Computed values

- Cs2SiSe4 (C2/m): DFT (r2SCAN) V/N 36.5 Å³/atom; vs observed: volume = 35.12 Å³/atom (298 K, diffraction)